First-principles data

Experimentally, SrCuN (Pnma) has a volume of 17.92 Å³/atom (diffraction). According to r2SCAN meta-GGA, SrCuN (C2/c) has a volume of 18.0 Å³ per atom.
At the r2SCAN+rVV10 level, NbS2 (P-6m2) shows a volume of 19.6 Å³ per atom.
According to r2SCAN meta-GGA, Ca2PmTaO6 (Pc) (remark: 4f levels left out) has a calculated band gap of 4.89 eV.
According to r2SCAN meta-GGA, CsSrVO4 (P21/m) (remark: elastically unstable) has an elastic constant (C44) of 6.4 GPa, an elastic constant (C55) of 11.4 GPa, an elastic constant (C66) of -8.9 GPa, an elastic constant (C15) of -8.5 GPa, an elastic constant (C25) of -0.4 GPa and an elastic constant (C35) of -2.9 GPa.
At the r2SCAN meta-GGA level, VW (P21/m) shows a permittivity at 633 nm (ε1) of -0.31 and a permittivity at 633 nm (ε2) of 24.
At the r2SCAN meta-GGA level, CaYPS (R3m) shows an elastic constant (C11) of 139 GPa, an elastic constant (C12) of 35.8 GPa, an elastic constant (C13) of 40.7 GPa, an elastic constant (C33) of 124 GPa, an elastic constant (C44) of 54.3 GPa and an elastic constant (C14) of 9.2 GPa.
In the lab, LiNbO3 (R3c) shows a volume of 10.62 Å³/atom (300 K, diffraction). At the r2SCAN meta-GGA level, LiNbO3 (Pbcm) shows a volume of 10.6 Å³ per atom.
At the r2SCAN meta-GGA level, PrP2 (P21/c) shows a mean Bader charge (Pr) of 1.69 e and a mean Bader charge (P) of -0.84 e.